Formula & Space group & System & Theory & Remark & Calculated band gap [eV] & expt. \\
\hline
ordered Sn$_{0.5}$Si$_{0.5}$C & #156 & - & HSE06@PBE & - & 2.50 & - \\
O5 Sn1 W1 & #6 & - & GW (G₀W₀@PBE) & - & 1.61 & - \\
orthorhombic perovskite barium metatitanate & - & - & PBE0 & doubtful: the step to a band edge, which was taken from another method's bands, may not hold here & 4.29 & BaTiO3 (tetragonal, P4mm): band gap = 3.26 eV (298 K) \\
C1 Cr1 Ta1 W1 & #187 & - & PBE & - & 0.00 & - \\
Ga1 P1 Ta1 & #189 & - & PBEsol & - & 0.00 & - \\
O4 Ta1 V1 & #115 & - & HSE06 & doubtful: the step to a band edge, which was taken from another method's bands, may not hold here & 2.53 & - \\
CaC2-type barium dioxide & - & - & PBEsol & - & 2.10 & - \\
ordered Sn$_{0.5}$GeSi$_{1.5}$N$_{4}$ & #5 & +2% biaxial (001) strain at constant perpendicular cell length & HSE06@PBE & - & 3.43 & - \\
C3 Ge2 Si5 & #119 & +3.6% axial strain along [001] at fixed cross-section & PBEsol & - & 0.00 & - \\
rock-salt strontium monosulfide & #225 & under uniaxial strain of +3% in the [001] direction & PBEsol & - & 2.32 & unstrained SrS (Fm-3m): band gap = 4.1 eV (298 K) \\
ordered Ge$_{0.5}$Si$_{0.5}$O$_{2}$ & #5 & -2.4% equibiaxial strain in (001) & GLLB-SC & - & 7.38 & - \\
ordered Ge$_{0.2}$Si$_{0.8}$ & #160 & - & HSE06 & - & 1.11 & Ge0.2Si0.8 (alloy, amorphous): optical gap = 1.62 eV (film, hydrogenated (a-Si1-xGex:H), glow discharge) \\
CoSbS & P213 & -1.5% uniaxial strain along [001] & PBE0 & doubtful: the step to a band edge, which was taken from another method's bands, may not hold here & 2.21 & unstrained CoSbS (phase not stated): band gap = 0.69 eV (from high-temperature resistivity, resistivity Arrhenius fit) \\
InGaAsSb & Pmm2 & -0.75% biaxial strain in the (001) plane & mBJ & - & 0.29 & - \\
AlSbO$_{4}$ (aluminium antimonate) & #152 & - & PBE+D4 & - & 2.64 & - \\
cubic strontium titanium trioxide & #221 & - & PBEsol & - & 1.80 & band gap = 3.2 eV (powder, photoelectrochemical photocurrent spectrum) \\
Bi1 Cl1 Cu1 Sb1 & #160 & external pressure of 1 GPa & SCAN & - & 0.56 & - \\
Hf1 O9 Sr3 Zr2 & #123 & under uniaxial strain of -1% in the [001] direction & PBEsol & - & 3.33 & - \\
ordered Pt$_{2}$Ge$_{0.5}$Si$_{0.5}$ & #59 & lattice parameters set to Ni$_{4}$GeSi values & PBE & - & 0.00 & - \\
alpha-germanium(II) telluride & - & +1.5% equibiaxial strain in (0001) & PBE & - & 0.65 & unstrained GeTe (distorted rock salt, R3m): band gap = 0.6 eV \\
AlCl3 (aluminium chloride) & C2/m, monoclinic & - & r2SCAN+D3(BJ) & - & 5.78 & - \\
B2 In1 N3 & #8 & - & RPBE & - & 2.34 & - \\
I5 Zr1 & #63 & - & LDA & - & 0.00 & - \\
Bi1 Cl6 Rb2 Tl1 & #225 & lattice parameters set to Cs$_{2}$TlBiCl$_{6}$ values & HSE06@PBE & - & 2.43 & - \\